Computed values

Sr2PbTiO6 in I4/m by PBEsol -> density 6.657 g/cm³, mean distance to the nearest neighbour 2.094 Å, lattice constant a 5.651 Å, lattice constant c 8.223 Å, shortest distance from Pb to another atom 2.154 Å
AlB2As3 in Fmm2 by rev-vdW-DF2 -> density 3.460 g/cm³, mean distance to the nearest neighbour 2.023 Å, lattice constant a 3.577 Å, lattice constant c 19.09 Å, mean distance from the As site to its first shell of neighbours 1.998 Å
As2FeAlO6 in Pmm2 by rev-vdW-DF2 -> density 4.685 g/cm³, mean distance to the nearest neighbour 1.878 Å, lattice constant a 3.521 Å, lattice constant b 7.009 Å, lattice constant c 4.720 Å, mean distance from the As site to its 4 nearest neighbours 2.089 Å
zinc-blende CdS in F-43m, +0.75% biaxial strain in the (110) plane by PBEsol -> density 4.800 g/cm³, mean distance to the nearest neighbour 2.531 Å, shortest distance from Cd to its first shell of neighbours 2.531 Å, longest distance from Cd to its first shell of neighbours 2.534 Å, strain normal to the (110) plane -0.759 % [measured: unstrained CdS (cubic, F-43m): density 4.82 g/cm³]
NbV4Mo in F-43m by PBEsol -> density 7.596 g/cm³, mean distance to the nearest neighbour 2.617 Å, lattice constant a 7.002 Å, mean distance from the Nb site to its 16 nearest neighbours 2.935 Å
Pb2HgI6 in P3m1 by PBE+D3(BJ) -> density 6.416 g/cm³, mean distance to the nearest neighbour 3.172 Å, lattice constant a 4.445 Å, lattice constant c 20.82 Å, mean distance from the Hg site to its 6 nearest neighbours 3.068 Å
α-AlF3 by r²SCAN -> density 3.260 g/cm³, mean distance to the nearest neighbour 1.801 Å, lattice constant a 4.873 Å, lattice constant c 12.48 Å, mean distance from the Al site to its 6 nearest neighbours 1.801 Å [measured: density 3.197 g/cm³ (293 K), a = 4.931, c = 12.446 Å (powder X-ray diffraction)]
ordered Ga0.75In0.25N in Cm by r²SCAN -> density 6.374 g/cm³, mean distance to the nearest neighbour 1.968 Å, lattice constant a 12.06 Å, lattice constant b 3.266 Å, lattice constant c 5.681 Å, β of the conventional cell 117.8 °
Nb4CN3 in Amm2, P-6m2 order by LDA -> density 8.333 g/cm³, mean distance to the nearest neighbour 2.204 Å
ordered SnS1.5Se0.5 in P3m1 by r2SCAN+D3(BJ) -> density 4.869 g/cm³, mean distance to the nearest neighbour 2.639 Å, lattice constant a 3.617 Å, lattice constant c 12.42 Å, mean distance from the Sn site to its 6 nearest neighbours 2.648 Å
BaHgO2 in R-3m by PBEsol -> density 6.602 g/cm³
rocksalt AlP in Fm-3m by PBE -> density 2.944 g/cm³, mean distance to the nearest neighbour 2.538 Å, lattice constant a 5.076 Å, shortest distance from Al to another atom 2.538 Å [measured: AlP (cubic, F-43m): density 2.4 g/cm³ (300 K)]